monoclinic RhRu in C2
functional: AM05
density of states N(E) averaged over approximately EF ± 0.2 eV: 0.912 states/eV per atom

hexagonal ordered Si0.5Sn0.5 in P63mc
functional: PBE
average volume per atom: 28 Å3/atom

orthorhombic Mn2Ca3O7 in Cmc21
functional: r²SCAN
net magnetic moment μ: 0.5 μ_B/atom

chalcopyrite silver aluminum telluride
functional: PBE+D3
computed lowest direct bandgap: 1.296 eV
lab value: band gap 2.35 eV

tetragonal ordered Mg0.4Zn0.6O in I-4m2
functional: rigid-ion Morse (force field)
isotropic shear modulus μ (Hill approximation): 34.57 GPa
VRH Young's modulus: 95.75 GPa
stiffness matrix element C11: 207.5 GPa
stiffness matrix element C12: 78.75 GPa
stiffness matrix element C13: 129.8 GPa
stiffness matrix element C33: 156.3 GPa

monoclinic Pt3PdSiGe3 in Pm, -0.8% (010) biaxial strain
functional: PBE+rVV10L
density of states N(E) averaged over approximately EF ± 0.2 eV: 0.243 states/eV per atom

orthorhombic Zn2PdPt in Pmmm
functional: PBEsol
lattice constant a: 2.845 Å
cell parameter along the b axis: 3.421 Å
unit-cell parameter c: 5.695 Å
crystallographic density Dx: 12.95 g/cc
average distance from each atom to its closest neighbor: 2.641 Å
minimum first-shell coordination distance d_min of Pt: 2.642 Å

Sb4Ga3As7 in R3m
functional: LDA
density of states N(E) averaged over approximately EF ± 0.4 eV: 0.270 states/eV per atom

trigonal Pt2VSe4Te2 in P-3m1, at a pressure of 6 GPa
functional: PBE+D3(BJ)
lattice constant a: 3.752 Å
unit-cell parameter c: 14.80 Å
crystallographic density Dx: 9.317 g/cc
average distance from each atom to its closest neighbor: 2.550 Å
minimum first-shell coordination distance d_min of Se: 2.537 Å
longest Se bond length in the first coordination shell: 2.538 Å

rhombohedral NbTaLi2O6 in R-3
functional: PBEsol
reciprocal of the direction-averaged inverse hole effective mass: 1.706 mₑ
isotropic shear modulus μ (Hill approximation): 99.43 GPa
VRH Young's modulus: 244.0 GPa
stiffness matrix element C11: 270.4 GPa
stiffness matrix element C12: 51.84 GPa

rhombohedral ordered Hf0.2Ti0.8N in R-3m
functional: PET-OMAD-S (machine-learned potential)
stiffness matrix element C44: 197.2 GPa

MnFe2NiB2 in Fmm2, +1.8% shear strain between [100] and [010]
functional: r²SCAN
density of states N(E) averaged over approximately EF ± 0.2 eV: 0.550 states/eV per atom
electron spin polarization in an energy window around EF: -10.71 %
largest single-site spin moment (m_max): 2.567 μ_B

4H-SiC in P63mc
functional: r²SCAN+D3(BJ)
average volume per atom: 10 Å3/atom
lab value: SiC (24-layer polytype, R3m): volume 10.37 Å³/atom (diffraction)

tetragonal Pb2LaRbO6 in P4/mmm
functional: PBEsol
average volume per atom: 15 Å3/atom

monoclinic Bi3SbSeTe5 in Cm, -1% (100) biaxial strain
functional: PBE+D3
strain energy per atom: 1.539 meV/atom
mean in-plane stress σ∥ (positive = tensile): -0.742 GPa

orthorhombic ordered ZnSe0.6Te0.4 in Imm2, ε_[001] = -1%, uniaxial
functional: PBE+D3(BJ)
average volume per atom: 25 Å3/atom